Calculated properties

| Formula | Space group | Case | Functional | Theoretical smallest direct gap [eV] | experiment |
|---|---|---|---|---|---|
| GeBi₂Sb₂S₇ | P3m1, No. 156 | - | r²SCAN | 0.641 | - |
| CsCl-type CsAu | Pm3̄m, No. 221 | -2% uniaxial strain along [110] | r²SCAN | 2.119 | - |
| SnS₂ | Fd3̄m, No. 227 | +0.5% biaxial strain in the (001) plane | HSE06@PBE | 2.063 | unstrained SnS2 (CdI2 type (C6), P-3m1): smallest direct gap = 2.88 eV (direct transition, optical absorption) |
| h-BN | - | - | PBE0 | 5.601 | BN (hexagonal layered, P63/mmc): smallest direct gap = 6.36 eV (film, 300 K, photocurrent excitation spectroscopy) |
| ordered In₀.₅Al₀.₅N | P3m1, No. 156 | - | DFT-LDA | 0.464 | In0.5Al0.5N (alloy, wurtzite, P63mc): optical gap = 2.56 eV (film, sputtered on sapphire, degenerate n-type 10^20-10^21 cm-3, Burstein-Moss shifted) |
| ordered AlP₀.₂₅As₀.₇₅ | Amm2, No. 38 | +5.4% shear strain between [001] and [010] | HSE06@PBE | 1.848 | - |
| ordered PbZr₀.₅Ti₀.₅O₃ | P4mm, No. 99 | +1.6% biaxial strain in the (001) plane | TPSS | 1.965 | - |
| Ge5Si3 | P3m1 | +1.2% uniaxial strain along [1-100] | PBE0 | 1.375 | - |